{"compound": "orthorhombic Sc₇Ni₂Te₂", "space_group": "Imm2, no. 44", "method": "r²SCAN", "average volume per atom [Å^3/atom]": 21.6}
{"compound": "orthorhombic Y₂CuS", "space_group": "Cmcm, no. 63", "method": "r²SCAN", "average volume per atom [Å^3/atom]": 21.6}
{"compound": "cubic Pt₂ZrIn", "space_group": "Fm3̄m, no. 225", "method": "r²SCAN", "average volume per atom [Å^3/atom]": 18.1}
{"compound": "B2 FeCo", "space_group": "Pm3̄m, no. 221", "method": "r²SCAN+rVV10", "average volume per atom [Å^3/atom]": 11.3, "observed": "volume = 11.66 Å³/atom (diffraction)"}
{"compound": "hexagonal Ti₃V₂Si₃", "space_group": "P6₃/mcm, no. 193", "method": "r²SCAN", "average volume per atom [Å^3/atom]": 14.3}
{"compound": "triclinic Ba₃Sb₂O₆", "space_group": "P1̄, no. 2", "method": "r²SCAN", "average volume per atom [Å^3/atom]": 20.4, "observed": "volume = 20.26 Å³/atom (diffraction)"}
{"compound": "orthorhombic Y₄CoGe₈", "space_group": "Pmm2, no. 25", "method": "r²SCAN", "average volume per atom [Å^3/atom]": 20.2}
{"compound": "body-centered tetragonal tin", "space_group": "I4/mmm, no. 139", "method": "r²SCAN", "average volume per atom [Å^3/atom]": 27.3, "observed": "volume = 29.51 Å³/atom (diffraction)"}
{"compound": "tetragonal silica (SiO₂)", "space_group": "I4̄2d, no. 122", "method": "r²SCAN", "average volume per atom [Å^3/atom]": 14.9, "observed": "SiO2 (P3221): volume = 12.56 Å³/atom (diffraction)"}
{"compound": "orthorhombic silver tungstate (Ag₂WO₄)", "space_group": "Pnnm, no. 58", "method": "HSE", "average volume per atom [Å^3/atom]": 14.3}
{"compound": "monoclinic RuTaO₄", "space_group": "C2/m, no. 12", "method": "r²SCAN", "average volume per atom [Å^3/atom]": 11.2}
{"compound": "Y3Pt4Ge6", "space_group": "P21/m", "method": "r²SCAN", "average volume per atom [Å^3/atom]": 19.0}